Calculated properties

tetragonal neodymium iridium antimonide NdIrSb in #109, under an applied pressure of 3 GPa by HSE06 hybrid DFT => electronic density of states near the Fermi level (within about 0.2 eV) 0.235 states/eV per atom, spin polarization near the Fermi level -0.21 %, maximum spin magnetic moment on a single atom 2.873 μB
monoclinic lithium iron iodide LiFeI₄ in #10, ferromagnetic order by HSE03 => net spin moment 0.83 Bohr magnetons per atom
rhombohedral Fe-Cu compound Fe₃Cu₄ in #146, under biaxial strain of +4.5% in the (101̄0) plane by HSE12 => calculated band gap E_g 0.00 eV
Zn6SSe2Te3 in Pm, +3% biaxial strain in the (001) plane by HSE06@PBE => calculated band gap E_g 1.77 eV
tetragonal lanthanum rhodium platinum silicide LaRhPtSi₂ in #129 by r2SCAN meta-GGA => C33 218.3 GPa, C44 86.55 GPa, VRH Poisson's ratio 0.288, longitudinal wave speed c_L in a polycrystal 5.264 km/s, transverse wave speed c_T in a polycrystalline solid 2.870 km/s, Debye temperature from elastic constants 364.4 K
tetragonal hafnium platinum sulfide HfPtS₄ in #109 by PET-MAD-S 1.6 (machine-learned potential) => mean atomic volume 20.5 Å³/atom
tetragonal barium calcium tantalum oxide BaCaTa₂O₆ in #123 by MACE-MPA-0 (machine-learned potential) => ΔH_f -2.96 eV per atom
cubic Ge in #206 by r2SCAN meta-GGA => mean atomic volume 21.1 Å³/atom [measured: Ge (Fd-3m): volume = 22.63 Å³/atom (298 K, diffraction)]
trigonal tin hafnium tungsten sulfide SnHfWS₆ in #156 by r2SCAN+rVV10 => electronic density of states near the Fermi level (within about 0.2 eV) 0.187 states/eV per atom
tetragonal Fe₂Rh₈Zn₂SnPb₃ in #139, uniaxial strain ε = -1.6% along [001] by r2SCAN meta-GGA => net spin moment 0.53 Bohr magnetons per atom
Zn4SeSTe2 in Fmm2 by r2SCAN meta-GGA => energy relative to the I4̄ ordering 17.13 meV atom⁻¹
monoclinic Sc₂BiSbSe₆ in #8, +1.5% shear, axes [001] and [010] by rVV10 => E_strain 0.541 meV atom⁻¹, tangential stress 0.431 GPa